DFT results

compound  symmetry  system  theory  remark  result  measured
rhombohedral Pb₃SnS₄  R-3m, rhombohedral  (0001)-plane biaxial strain: +2.4%  LDA  -  calculated E_gap 0.0 eV  -
tetragonal CdO  I4/m, tetragonal  +3.6% axial strain in the [100] direction  HSE06  -  c-axis lattice parameter 3.698 angstrom; volumetric mass density 5.491 g/cm3; mean nearest-neighbour (NN) spacing 2.130 angstrom; d_min(Cd–first shell) 2.122 angstrom; longest center-to-vertex distance in the Cd coordination polyhedron 2.254 angstrom; mean transverse strain ε_trans -1.556 %  unstrained CdO (Fm-3m): density = 8 g/cm³
monoclinic Al₄N₃P  Pm, monoclinic  (001)-plane biaxial strain: +3%, cell clamped out of plane  r2SCAN  -  elastic strain energy 24.75 meV atom⁻¹; mean in-plane stress σ∥ (positive = tensile) 9.983 GPa  -
α-OsP4  P21/c  -  LDA  -  frequency of the lowest Γ-point optical mode (negative values denote imaginary frequencies) 145.6 cm-1  -
rhombohedral Mg₃InAlS₆  R3m, rhombohedral  -  PET-OMat-S+D3(BJ) (machine-learned potential)  -  GH 14.84 GPa; isotropic Young's modulus in the Voigt–Reuss–Hill (VRH) scheme 41.10 GPa; elastic tensor component C11 79.88 GPa; elastic tensor component C12 49.50 GPa; elastic tensor component C13 44.61 GPa; elastic tensor component C33 98.58 GPa  -
orthorhombic InCuHfSe₃  Cmcm, orthorhombic  -  PET-OMat-S (machine-learned potential)  -  heat of formation -0.8 eV/atom  -
Cd2Mg3S3Se2  Imm2  -  r2SCAN  -  direction-averaged hole mass mh (harmonic mean) 0.556 m_0  -
orthorhombic GeSiC  Imm2, orthorhombic  +3% axial strain in the [100] direction  WC  -  density of states N(E) averaged over approximately EF ± 0.2 eV 0.062 states/eV per atom  -
hcp Au  -  initially HCP  PBEsol  doubtful: two programs disagree under PBEsol  resistivity ρ at 300 K 3 micro-ohm cm  Au (Fm-3m): resistivity = 2.19 μΩ cm (annealed)
tetragonal InScCu₂O₂Te₂  P4mm, tetragonal  -  PBEsol  -  frequency of the lowest Γ-point optical mode (negative values denote imaginary frequencies) 33.06 cm-1  -
Y4S4TeSe  C2/m  -  BEEF-vdW  -  volume per atom 29 A^3/atom  -
orthorhombic LiZnCl₃  Cmc2₁, orthorhombic  -  HSE06+D3(BJ)  -  volume per atom 21 A^3/atom  -
hexagonal Y₂PtPdP₂  P-6m2, hexagonal  -  LDA (VWN)  -  density of states N(E) averaged over approximately EF ± 0.2 eV 0.394 states/eV per atom  -
1T-NbSe₂  -  -  HSE06+D3(BJ)  -  volume per atom 20 A^3/atom  NbSe2 (P-6m2): volume = 22.24 Å³/atom (diffraction)
AlB2N3  Imm2  +1% biaxial strain in the (010) plane  r2SCAN  -  volume per atom 7 A^3/atom  -
orthorhombic Rb₃K₃Hg₃Te₂Se  Imm2, orthorhombic  at p = 1 GPa  PBEsol+D3  -  calculated E_gap 1.8 eV  -
orthorhombic ordered Ga₀.₁₂₅Al₀.₈₇₅N  Cmmm, orthorhombic  (001)-plane biaxial strain: +2%  HSE06+BSE  -  refractive index at λ = 589 nm from the Bethe–Salpeter equation 2.393  -
tetragonal CaFe₂Al₃  P4/mmm, tetragonal  using the CaRu₂Al₃ cell parameters  r2SCAN  -  density of states N(E) averaged over approximately EF ± 0.2 eV 0.511 states/eV per atom; spin polarization near EF -31.05 %; highest spin magnetic moment among all atomic sites 2.418 μB  -
orthorhombic GaAl₃P₂As₂  Pmm2, orthorhombic  -  evGW@r2SCAN  -  calculated lowest direct bandgap 2.286 eV  -
rhombohedral MgSnO₃  R32, rhombohedral  -  PBEsol  without LO-TO splitting  highest-frequency Γ mode without LO–TO splitting 637 cm-1  -
monoclinic SrRuO₄F  C2/m, monoclinic  -  PBEsol  -  avg. NN distance at the Sr site (6 neighbors) 2.492 angstrom  -
SnGe2STe2  P3m1  at 2 GPa  rSCAN  -  calculated lowest direct bandgap 0.545 eV  -
monoclinic Nb₂O₅  C2/m, monoclinic  +3% axial strain in the [001] direction  r2SCAN  -  lattice parameter a 8.435 angstrom; unit-cell parameter b 6.726 angstrom; volumetric mass density 3.561 g/cm3; mean nearest-neighbour (NN) spacing 1.853 angstrom; d_min(Nb–first shell) 1.816 angstrom; longest center-to-vertex distance in the Nb coordination polyhedron 2.133 angstrom  unstrained Nb2O5 (phase not stated): density = 4.55 g/cm³
Cs2K2AuCl3  P4/mmm  -  MACE-MPA-0 (machine-learned potential)  -  volume per atom 40 A^3/atom  -